First-principles data

| formula | space group | system | method | remark | result | experimental value |
|---|---|---|---|---|---|---|
| orthorhombic Sr₂RuO₂S₂ | Imm2, No. 44 | - | DFT-r2SCAN | - | electronic density of states near the Fermi level (within about 0.2 eV) 0.432 states/eV per atom | - |
| trigonal niobium disulfide (NbS₂) | P-3m1, No. 164 | - | r2SCAN+rVV10 | - | electronic density of states near the Fermi level (within about 0.2 eV) 0.594 states/eV per atom; average electron speed at the Fermi level 4.543 10⁵ m/s | - |
| FeB-type YNi | Pnma | +0.8% biaxial strain in the (001) plane | DFT-PBEsol | - | electronic density of states near the Fermi level (within about 0.2 eV) 0.750 states/eV per atom; E(ε) − E(0) 0.822 meV atom⁻¹; direction-averaged in-plane stress σip (positive for tension) 0.846 GPa | - |
| PtSi | Pm-3m | at 1.5 GPa | DFT-PBE | - | electronic density of states near the Fermi level (within about 0.2 eV) 0.343 states/eV per atom; average electron speed at the Fermi level 9.569 10⁵ m/s | - |
| bcc tantalum | - | - | PBE+SOC | - | electronic density of states near the Fermi level (within about 0.2 eV) 1.404 states/eV per atom; average electron speed at the Fermi level 5.739 10⁵ m/s | - |
| tetragonal dicobalt boride (Co₂B) | I4/mcm, No. 140 | at the lattice parameters of Mo₂B | DFT (LDA) | - | electronic density of states near the Fermi level (within about 0.2 eV) 1.257 states/eV per atom; spin polarization P close to the Fermi level -71.13 %; maximum local spin moment 1.367 μ_B | unstrained Co2B (tetragonal CuAl2-type, I4/mcm): ordered moment = 0.8 μB (for Co) |
| VSSe | P3m1 | - | DFT-r2SCAN | doubtful | electronic density of states near the Fermi level (within about 0.2 eV) 0.387 states/eV per atom; maximum local spin moment 1.006 μ_B | - |
| hexagonal Cu₄InBi | P-6m2, No. 187 | - | SCAN | - | electronic density of states near the Fermi level (within about 0.2 eV) 0.302 states/eV per atom | - |
| trigonal HfSTe | P3m1, No. 156 | [11-20] axis strained uniaxially by +2% | PBE+D3(BJ) | - | electronic density of states near the Fermi level (within about 0.2 eV) 0.191 states/eV per atom; average electron speed at the Fermi level 3.682 10⁵ m/s; E(ε) − E(0) 2.602 meV atom⁻¹; longitudinal stress in uniaxial tension (+) or compression (−) 1.775 GPa | - |
| TaNb3P4 | Pmm2 | - | DFT-PBEsol | doubtful | electronic density of states near the Fermi level (within about 0.2 eV) 0.114 states/eV per atom | - |
| B2 ZrCo | Pm-3m | - | DFT-PBE | - | electronic density of states near the Fermi level (within about 0.2 eV) 0.871 states/eV per atom; average electron speed at the Fermi level 3.943 10⁵ m/s; spin polarization P close to the Fermi level 26.61 %; maximum local spin moment 1.048 μ_B | - |
| monoclinic Ag₂Cu₃Al₃ | C2/m, No. 12 | under 2 GPa pressure | DFT-r2SCAN | - | electronic density of states near the Fermi level (within about 0.2 eV) 0.214 states/eV per atom | - |
| orthorhombic IrNiSi₂ | Pmm2, No. 25 | -1% biaxial strain parallel to (001) | DFT-r2SCAN | - | electronic density of states near the Fermi level (within about 0.2 eV) 0.263 states/eV per atom; average electron speed at the Fermi level 5.741 10⁵ m/s | - |
| tetragonal SiTi | I-4m2, No. 119 | - | DFT-r2SCAN | - | electronic density of states near the Fermi level (within about 0.2 eV) 0.346 states/eV per atom; average electron speed at the Fermi level 4.171 10⁵ m/s | - |
| cubic molybdenum (Mo) | Fm-3m, No. 225 | - | rSCAN | - | electronic density of states near the Fermi level (within about 0.2 eV) 1.169 states/eV per atom; average electron speed at the Fermi level 5.731 10⁵ m/s | - |
| orthorhombic Mo₂Fe | Fmmm, No. 69 | [001] axis strained uniaxially by +2% | DFT-PBE | - | electronic density of states near the Fermi level (within about 0.2 eV) 0.695 states/eV per atom; average electron speed at the Fermi level 5.247 10⁵ m/s; spin polarization P close to the Fermi level 8.00 %; maximum local spin moment 2.268 μ_B; E(ε) − E(0) 3.938 meV atom⁻¹; longitudinal stress in uniaxial tension (+) or compression (−) 4.694 GPa | - |
| trigonal InGa₂BAs₄ | P3m1, No. 156 | - | SCAN | - | electronic density of states near the Fermi level (within about 0.2 eV) 0.051 states/eV per atom | - |
| PtCu | P4/mmm | at 9 GPa | DFT-PBE | - | electronic density of states near the Fermi level (within about 0.2 eV) 0.864 states/eV per atom; average electron speed at the Fermi level 4.098 10⁵ m/s | - |
| Nb2SeS | P-6m2 | - | SCAN | - | electronic density of states near the Fermi level (within about 0.2 eV) 0.689 states/eV per atom; average electron speed at the Fermi level 4.955 10⁵ m/s | - |
| trigonal VWS₂Se₂ | P3m1, No. 156 | at the lattice parameters of TaWS₂Se₂ | PBE+D3(BJ) | - | electronic density of states near the Fermi level (within about 0.2 eV) 0.250 states/eV per atom; spin polarization P close to the Fermi level -56.26 %; maximum local spin moment 0.810 μ_B | - |
| Pd2GeSi | Pmn21 | +2% biaxial strain in the (100) plane, other dimensions held | DFT-PBEsol | - | electronic density of states near the Fermi level (within about 0.2 eV) 0.271 states/eV per atom; E(ε) − E(0) 10.94 meV atom⁻¹; direction-averaged in-plane stress σip (positive for tension) 5.881 GPa | - |
| Heusler MnCo₂Ge | - | under 8 GPa pressure | DFT-PBEsol | - | electronic density of states near the Fermi level (within about 0.2 eV) 0.304 states/eV per atom; average electron speed at the Fermi level 5.262 10⁵ m/s; spin polarization P close to the Fermi level 96.08 %; maximum local spin moment 2.961 μ_B | MnCo2Ge (Fm-3m) at ambient pressure: ordered moment = 3.25 μB (for Mn, XMCD) |
| trigonal Ga₂BAsSb₂ | P3m1, No. 156 | - | DFT-PBEsol | doubtful | electronic density of states near the Fermi level (within about 0.2 eV) 0.035 states/eV per atom | - |
| rhodium (Rh) | - | - | vdW-DF-C09 | - | electronic density of states near the Fermi level (within about 0.2 eV) 1.288 states/eV per atom; average electron speed at the Fermi level 6.145 10⁵ m/s; shear modulus (VRH average) 169.5 GPa; polycrystalline Young's modulus (Hill) 426.2 GPa; c11 459.0 GPa; c12 209.2 GPa | shear modulus = 150 GPa (fcc), Young's modulus = 379 GPa (fcc), C11 = 413 GPa (fcc, 300 K), C12 = 194 GPa (fcc, 300 K) |